DFT results

formula; symmetry; system; theory; result; experimental value
barium bismuth tantalum oxide Ba2BiTaO6; #87; -; HSE06; calculated energy band gap 3.77 eV; Ba2BiTaO6 (R-3): band gap = 3.2 eV (film, 40 nm, optical absorption)
sodium lanthanum oxide Na3LaO3; #221; -; HSE06; calculated smallest direct gap 2.33 eV; -
copper chloride CuCl; #215; -; r2SCAN; magnetic moment 0.00 μB per atom; -
cesium technetium hydride CsTcH8; #160; -; r2SCAN; "D_calc 2.90 g/cm³; E_compound − E_competing phases 59 meV per atom; cohesive energy 2.68 eV per atom"; -
Cu2In2SiS6; #9; -; HSE06; volume 21.2 Å³ per atom; -
cesium bismuth fluoride CsBiF6; #225; -; r2SCAN+rVV10; magnetic moment 0.00 μB per atom; -
gallium sulfide GaS; #58; -; r2SCAN; E_form -0.71 eV per atom; GaS (P63/mmc): formation enthalpy = -46.4 kcal/mol (298 K, combustion calorimetry)
Lu-Zr-Rh compound Lu2ZrRh3; #164; -; PBE; incompressibility 133 GPa; -
CuInGeSe4; #82; -; r2SCAN+rVV10; volume 24.4 Å³ per atom; -
potassium silver iron bromide K2AgFeBr6; #14; transition: Néel; r2SCAN+rVV10 fit to orders, mean field; Néel temperature in the mean-field approximation from a fit to the energies of magnetic configurations 116 K; -
Ta-Mo-Ni compound Ta10Mo2Ni7; #65; -; r2SCAN; volume 14.8 Å³ per atom; -
BaAl2Te4; P4/nbm; -; AFQMC on cohesion (against r2SCAN); change in cohesive energy on going from DFT to auxiliary-field QMC 0.04 eV per atom; -
CsCuZrSe3; Cmcm; -; PBE; magnetic moment 0.00 μB per atom; -
titanium niobium bromide TiNb2Br6; #1; -; r2SCAN+rVV10; magnetic moment 0.00 μB per atom; -
Mg3CdS4; Pmn21; compare: mixture; LDA against the same mixture; LDA energy relative to the mixture of competing phases 59 meV per atom; -
sodium zinc antimonide NaZnSb; #186; -; r2SCAN; E_form -0.41 eV per atom; -
BaMg4Si3; P4/mmm; -; PBE; volume 23.0 Å³ per atom; volume = 22.90 Å³/atom (293 K, diffraction)
ScCrHfO5; Cc; -; PBE; "maximum local magnetic moment 2.34 μB; spontaneous magnetization 0.00 T; FM stabilisation energy against the most favourable competing order -1.3 meV per magnetic atom"; -
thallium silver telluride TlAgTe; #198; -; r2SCAN+rVV10; volume 30.3 Å³ per atom; TlAgTe (Pnma): volume = 27.44 Å³/atom (diffraction)
Mg4Bi3; P63/mmc; -; PBE; "D_calc 5.97 g/cm³; E_compound − E_competing phases 55 meV per atom; cohesive energy 2.10 eV per atom; density of states at the Fermi level 0.56 per eV per atom"; -
Cs-Au-Ga compound CsAuGa; #121; -; r2SCAN; volume 34.5 Å³ per atom; -
lanthanum platinum hydride LaPtH5; #38; -; r2SCAN; magnetic moment 0.00 μB per atom; -
SnGe2O6; #136; -; r2SCAN; "elastic shear modulus 126 GPa; tensile modulus 320 GPa"; -
AcMnSiF; #129; -; r2SCAN; "D_calc 6.92 g/cm³; E_compound − E_competing phases -16 meV per atom; cohesive energy 4.98 eV per atom; density of states at the Fermi level 0.06 per eV per atom"; -
NiO2; Pnnm; -; r2SCAN+U; magnetic moment 0.00 μB per atom; -
K2CoMnF6; Fm-3m; -; r2SCAN+U; E_form -2.87 eV per atom; -
iron osmium arsenide FeOsAs4; #18; -; r2SCAN; E_form -0.19 eV per atom; -
Pd-Pb-Sn compound Pd2PbSn3; #42; -; r2SCAN; E_form -0.24 eV per atom; -
CaEuTh2P4; R-3m; -; r2SCAN; "D_calc 6.25 g/cm³; E_compound − E_competing phases 1 meV per atom; cohesive energy 5.37 eV per atom; density of states at the Fermi level 0.40 per eV per atom"; -
rubidium aluminum fluoride RbAlF4; #123; -; r2SCAN+rVV10; "elastic shear modulus 38 GPa; tensile modulus 97 GPa"; -
Be2MnI6; Ibam; -; r2SCAN+U; "maximum local magnetic moment 4.46 μB; spontaneous magnetization 0.00 T; FM stabilisation energy against the most favourable competing order -100 meV per magnetic atom"; -
rubidium lutetium magnesium fluoride RbLuMgF6; #216; -; HSE06; calculated energy band gap 9.39 eV; -